formula  space group  system  method  remark  mean atomic volume [Å³/atom]  expt.
SnAuScLi  #216  -  DFT (PBEsol)  -  18.1  -
ordered PdGe0.5Si0.5  #26  -  PET-MAD-S 1.6 (machine-learned potential)  -  15.5  -
HfGeZrTiO8  I-4  +1.6% biaxial strain in the (001) plane  DFT (PBEsol)  -  10.6  -
IrSrBaO4  #107  +2.4% isotropic strain within the (001) plane  SevenNet-l3i5 (machine-learned potential)  -  15.6  -
Ba2PCl  #166  +3% isotropic strain within the (10-10) plane  DFT (PBEsol)  -  35.2  unstrained Ba2PCl (R-3m): volume = 35.15 Å³/atom (diffraction)
gamma-TiH  #131  -  SevenNet-l3i5 (machine-learned potential)  -  10.0  -
NiCo2Si6  #164  -  DFT (PBEsol)  -  12.6  -
TlInSe2  #140  +1.5% isotropic strain within the (001) plane  DFT-LDA  -  25.2  unstrained TlInSe2 (I4/mcm): volume = 27.90 Å³/atom (diffraction)
Pd  #225  -  DFT (PBEsol)  -  14.6  volume = 14.71 Å³/atom (diffraction)
Fe8Zn3NiO16  #25  -  PBE+U  -  11.1  -
InAg2La  #225  -  DFT (PBEsol)  -  22.4  volume = 22.90 Å³/atom (diffraction)
Pb2SbF  #123  -  DFT (PBEsol)  -  26.9  -
Cd2AsI  R3m  -  SevenNet-l3i5+D3(BJ) (machine-learned potential)  -  32.6  -
TiCoF6  #225  -  r2SCAN meta-GGA  not the ground state  14.4  -
PtHfSe4  #10  -2% isotropic strain within the (100) plane  PET-OMAD-S+D3(BJ) (machine-learned potential)  -  20.3  -
ordered W0.5Mo0.5Te2  #187  -  rev-vdW-DF2  -  25.7  -
ordered Cd0.75Hg0.25Te  #215  +2% isotropic strain within the (001) plane  PET-OMat-S+D3(BJ) (machine-learned potential)  -  35.2  -
β-MoTe2  -  -  rev-vdW-DF2  -  25.5  MoTe2 (P63/mmc): volume = 24.96 Å³/atom (diffraction)
CuGd2O4  #139  -0.5% uniaxial strain parallel to [110]  MACE-MPA-0 (machine-learned potential)  -  13.0  unstrained CuGd2O4 (I4/mmm): volume = 12.85 Å³/atom (diffraction)
ordered HgS0.5Te0.5  #156  -1% isotropic strain within the (0001) plane  Stillinger-Weber (force field)  -  28.7  -
In3ScAl2N6  P31m  -  AM05  -  13.6  -
SnHfSi2O8  #3  +2% isotropic strain within the (010) plane  DFT (PBE)  -  11.5  -
Al2LuYO6  #164  -  DFT (PBE)  -  11.8  -
Cs2TeCl6  #225  -  DFT (PBEsol)  -  31.6  volume = 31.65 Å³/atom (diffraction)